| crystal | space group | theory | remark | result | observed |
|---|---|---|---|---|---|
| monoclinic Na3LiSr2Se4 | Cm, no. 8 | PBEsol | - | bulk modulus B0 32 GPa | - |
| rhombohedral SrAg | R-3m, no. 166 | HSE06 | - | volume per atom 37.6 Å³ per atom | SrAg (Pnma): volume = 31.64 Å³/atom (diffraction) |
| rhombohedral Sr2STe | R-3m, no. 166 | LDA | - | theoretical energy band gap 1.45 eV | - |
| cubic Ba2CrNbS6 | Fm-3m, no. 225 | HSE06 | not the ground state | theoretical energy band gap 0.46 eV | - |